Simulation summary

zinc orthostannate (No. 65) | MACE-MPA-0 (machine-learned potential) (remark: without LO-TO splitting) | top optical phonon: 616 cm⁻¹ [measured: Zn2SnO4 (inverse spinel, Fd-3m): highest zone-centre phonon = 667 cm⁻¹ (ceramic, 300 K, Raman spectroscopy)]
magnesium germanium nitride (No. 122) | PET-OMat-S (machine-learned potential) | energy of formation: -0.61 eV per atom
Na2Zn2PAs (P-6m2) | WC | volume: 20.7 Å³ per atom
NbMo2C (No. 63) | r2SCAN+SOC | volume: 13.3 Å³ per atom
BaGa (No. 63) | PBEsol | density: 5.229 g/cm³ | mean distance to the nearest neighbour: 2.955 Å | lattice constant a: 5.222 Å | lattice constant b: 11.18 Å | lattice constant c: 4.506 Å | mean distance from the Ga site to its 2 nearest neighbours: 2.537 Å
YMoGe (No. 129) | HSE06 | net moment: 0.16 μB per atom
Ta2CO (No. 156) | AM05 | density of states within about 0.2 eV of the Fermi level: 0.166 states/eV per atom | mean Fermi velocity: 3.386 10⁵ m/s
MgLu2IrO6 (No. 148), lattice fixed to that of MgLu2CoO6 | r2SCAN+rVV10 | net moment: 0.10 μB per atom
GaB3Sb4 (No. 25) | SevenNet-l3i5 (machine-learned potential) | volume: 20.6 Å³ per atom
Sc3PtGa5 (No. 189) | MS-B86bl | density of states within about 0.2 eV of the Fermi level: 0.241 states/eV per atom
Li2ZnSnS3Se (No. 1) | r2SCAN | energy of formation: -1.04 eV per atom
AgAuCuTaTe4 (P222) | PBEsol | hole mass (harmonic mean over directions): 0.378 m_e | shear modulus (Hill average): 16.55 GPa | Young's modulus (Hill average): 41.72 GPa | Poisson's ratio (Hill average): 0.261 | longitudinal speed of sound in a polycrystal: 2.576 km/s
Se5S3 (No. 1) | rSCAN (remark: doubtful: it includes the strain energy of another functional's geometry) | energy of mixing from S and Se in the C2221 structure: 22.39 meV/atom
KTlSeS (No. 46), +2.25% strain along [010], no Poisson relaxation | PBEsol | calculated band gap: 1.25 eV
Lu2ScInGaN5 (No. 44) | HSE06 | mean distance from Lu to its 6 nearest neighbours: 2.325 Å
Nb3Mo2WB6 (No. 5) | HISS | density of states within about 0.4 eV of the Fermi level: 0.279 states/eV per atom
titanium monosilicide (No. 63) | HSE06 | density of states within about 0.4 eV of the Fermi level: 0.317 states/eV per atom
Hf2InAlC (No. 123) | rMS-RPBEl | density of states within about 0.2 eV of the Fermi level: 0.566 states/eV per atom
Ga3Al2N4Sb (No. 160) | r2SCAN (remark: doubtful) | density of states within about 0.2 eV of the Fermi level: 0.128 states/eV per atom
SnGe7Si4 (No. 1), +0.8% (001) biaxial strain | MACE-MPA-0 (machine-learned potential) | energy relative to the unstrained cell: 1.340 meV/atom | mean in-plane stress, positive in tension: 1.150 GPa
PdSi2 (No. 225) | PBEsol | calculated band gap: 0.00 eV
Ta2CrFe (No. 123) | HSE06 | calculated band gap: 0.00 eV
Fr6Te2SeS (P3) | HSE06 | calculated smallest direct gap: 2.360 eV
RbPSe3 (No. 71), lattice fixed to that of RbPS3 | PBEsol | mean distance to the nearest neighbour: 2.438 Å | mean distance from the Se site to its first shell of neighbours: 2.222 Å